Simulation summary

r²SCAN+rVV10 gives ZnSnBi2 in I-42d a density of states N(E) averaged over approximately EF ± 0.2 eV of 0.054 states/eV per atom.
hybrid DFT (HSE06) gives Ir2CuZn4 in Cmmm (remark: doubtful: it includes the strain energy of another functional's geometry) a formation energy per atom of -0.30 eV atom⁻¹.
DFT (PBEsol) gives BaCu2SiS3Se in P1 a formation energy per atom of -0.90 eV atom⁻¹.
DFT (r2SCAN) gives W3Cr in Fm-3m (remark: without LO-TO splitting) a top zone-centre optical mode of 259 1/cm.
DFT (r2SCAN) predicts that Fe2CrCSn in P4/mmm (+1.5% uniaxial strain along [001]) has a lowest optical phonon frequency at Γ (imaginary shown as negative) of 144.2 1/cm.
rVV10 predicts that SeO2 in P42/mbc (-2% (001) biaxial strain) has an energy relative to the unstrained structure of 2.508 meV/atom and a mean in-plane stress σ∥ (positive = tensile) of -1.415 GPa.
evGW@r²SCAN predicts that TlInSeCl6 in I-4 has a computed electronic band gap of 4.18 eV.
DFT-LDA predicts that Y2ScInN4 in Pmm2 (-3.6% strain along [001], no Poisson relaxation) has a computed Eg^dir of 0.588 eV.
DFT (PBEsol) gives GeSi6C7 in R3m (remark: without LO-TO splitting) a top zone-centre optical mode of 930 1/cm.
MACE-MPA-0 (machine-learned potential) gives PdCu4 in I4/m (+1.5% strain applied along the [001] axis) (remark: without LO-TO splitting) a top zone-centre optical mode of 206 1/cm.
hybrid DFT (HSE06) gives CuNbO3 in C2/m (-2% (001) biaxial strain) a lattice constant a of 9.369 Å, a b-axis length of 8.378 Å, a length of lattice vector c of 6.927 Å, a mass density of 4.996 g/cm^3, an average nearest-neighbour interatomic distance of 1.837 Å and a minimum distance from Nb to its nearest neighbors of 1.778 Å. In experiments on CuNbO3 (C2/m), a = 9.499, b = 8.439, c = 6.768 Å (powder X-ray diffraction, on the paper's own axes).
r²SCAN+rVV10 predicts that In4SbPBi2 in I-4 (+2% (001) biaxial strain) has an energy relative to the unstrained structure of 4.739 meV/atom and a mean in-plane stress σ∥ (positive = tensile) of 1.108 GPa.
PBEsol+DMFT predicts that TiZr3 in Pmm2 has a computed electronic band gap of 0.00 eV. When Ti0.25Zr0.75 (alloy, α (hcp), P63/mmc) is measured, the band gap is 0 eV (a metal, no gap).
evGW0@r²SCAN predicts that CaClI in C2/m (+1.5% strain applied along the [001] axis) (remark: doubtful: the step to a band edge, which was taken from another method's bands, may not hold here) has a computed Eg^dir of 6.812 eV.
hybrid DFT (HSE06) gives NaAg2ScCl6 in R3 a V/N of 24.6 Å3/atom.
SCAN+rVV10 predicts that Hf2SnPtSe8 in P2/m (remark: doubtful: it includes the strain energy of another functional's geometry) has a formation energy per atom of -0.86 eV atom⁻¹.